Calculated properties

| Crystal | Space group | System | Functional | Remark | Result | measured |
|---|---|---|---|---|---|---|
| alpha-MnS | - | - | r2SCAN+rVV10 | in its own antiferromagnetic order | net magnetic moment 0.00 μB per atom | - |
| C14 Fe2Sc | P6_3/mmc | - | HSE06+D3 | - | spin moment of Sc 0.81 μB; spin moment of Fe 2.93 μB | - |
| Sc2Cu2Sr3O5S2 | I4/mmm | - | B3LYP | - | volume 16.0 Å³ per atom | volume 15.42 Å³/atom (diffraction) |
| MnWO4 | P2/c | - | revPBE | the highest of several in any direction | LO phonon at Γ 804 cm⁻¹ | - |
| double perovskite Cs2NaFeCl6 | Fm-3m | - | r²SCAN | - | lattice constant a 10.363 Å | a = 10.333 Å (X-ray powder diffraction) |
| perovskite CaCsCl3 | - | on the r2SCAN+rVV10 structure | G₀W₀@r2SCAN | - | theoretical band gap 8.54 eV | - |
| ZnBi2B2O7 | Pba2 | - | GGA-PBE | - | elastic constant C33 160 GPa; elastic constant C44 49.9 GPa; elastic constant C66 44.2 GPa | - |
| B2 CsCl | - | - | r2SCAN+D3 | - | volume 34.6 Å³ per atom | volume 35.04 Å³/atom (diffraction) |
| CdSiP2 chalcopyrite | - | - | r2SCAN+D3 | the highest of several in any direction | LO phonon at Γ 512 cm⁻¹ | - |
| NaCl-type SmS | - | 4f electrons in the valence | B3LYP | - | lattice constant a 6.071 Å | a = 5.97 Å (rock salt, semiconducting state) |
| matlockite-type SrClF | P4/nmm | - | r2SCANh | - | elastic constant C33 75.7 GPa; elastic constant C44 30.0 GPa; elastic constant C66 31.9 GPa | C33 76.8 GPa (ultrasonic and Brillouin scattering), C44 28.7 GPa (ultrasonic and Brillouin scattering), C66 31.5 GPa (ultrasonic and Brillouin scattering) |
| CuCs2Cl4 | Pnma | - | r²SCAN | - | net magnetic moment 0.14 μB per atom | CuCs2Cl4 (I4/mmm): saturation moment per atom 0.1457 μB (along c, 2 K, magnetometry) |
| cyclohexasulfur (S) | - | - | LAK | - | volume 25.1 Å³ per atom | volume 23.56 Å³/atom (183 K, diffraction) |
| BaMn2As2 | I4/mmm | on the r2SCAN structure | B3LYP | - | theoretical band gap 1.53 eV | band gap 0.86 eV (single crystal, infrared transmission) |
| zircon-type VHoO4 | - | - | HSE | - | bulk modulus 143 GPa | bulk modulus 143 GPa (powder, high-pressure X-ray diffraction in argon) |
| Mn2BaSb2 | I4/mmm | - | r²SCAN | - | longitudinal speed of sound 3.40 km/s; transverse speed of sound 1.88 km/s; Debye temperature 203 K | Debye temperature 202 K (tetragonal ThCr2Si2-type, calorimetric, heat capacity) |
| Al2Co3Si3O12 garnet | - | - | BLYP | - | spin moment of Co 2.55 μB | - |
| tetragonal Fe2B | I4/mcm | - | LDA | - | net magnetic moment 0.83 μB per atom | saturation moment per atom 1.28 μB (Al2Cu type, bulk magnetic measurements) |
| Sn3Lu5 | P6_3/mcm | - | PBE0 | - | formation energy -0.76 eV per atom | - |
| dolomite CaMgC2O6 | - | - | BLYP, Reuss's bound, as under hydrostatic pressure | - | bulk modulus 81 GPa | bulk modulus 94.1 GPa (dolomite, single crystal, high-pressure single-crystal X-ray diffraction) |
| T′-CuNd2O4 | I4/mmm | - | HSE06+D3 | - | volume 13.2 Å³ per atom | volume 13.45 Å³/atom (20 K, diffraction) |
| ZnErCsTe3 | Cmcm | - | MS2 | - | volume 35.7 Å³ per atom | volume 35.01 Å³/atom (153 K, diffraction) |
| GaBa2Se4 | P2_1/c | on the r2SCAN+rVV10 structure | r2SCANh | - | theoretical least direct gap 1.89 eV | band gap 1.63 eV (UV/vis/NIR diffuse reflectance) |
| rock-salt PbTe | Fm-3m | - | OFR2 | - | elastic constant C33 124 GPa; elastic constant C44 15.2 GPa; elastic constant C66 15.2 GPa | C44 14.9 GPa (at 10 K) |
| Co3LuB2 | P6/mmm | - | BEEF-vdW | - | formation energy -0.47 eV per atom | - |
| cubic Laves phase Fe2Y | - | - | BEEF-vdW | - | lattice constant a 7.351 Å | a = 7.36 Å |
| SnZrPd2 | Fm-3m | - | r2SCAN+D4 | - | formation energy -0.77 eV per atom | - |
| alpha-CdSO4 | - | - | r2SCAN+D3 | - | lattice constant a 6.576 Å; lattice constant b 4.674 Å; lattice constant c 4.703 Å | a = 6.558, b = 4.698, c = 4.719 Å (diffraction, on the paper's own axes) |
| monoclinic GaTe | C2/m | - | BLYP | it relaxed far from the starting structure | lattice constant a 28.088 Å; lattice constant b 4.263 Å; lattice constant c 15.289 Å; cell angle β 130.51 degrees | a = 17.404, b = 4.077, c = 10.456 Å (on the paper's own axes) |
| Fe2Se3O9 | P6_3/m | - | BLYP | in its own antiferromagnetic order | net magnetic moment 0.00 μB per atom | - |
| Rh2GdSi2 | I4/mmm | - | BLYP | - | longitudinal speed of sound 5.29 km/s; transverse speed of sound 3.02 km/s; Debye temperature 384 K | - |
| rock-salt SrTe | Fm-3m | on the r2SCAN+rVV10 structure | G₀W₀@PBE | - | theoretical band gap 3.07 eV | smallest direct gap 3.6 eV (optical spectroscopy) |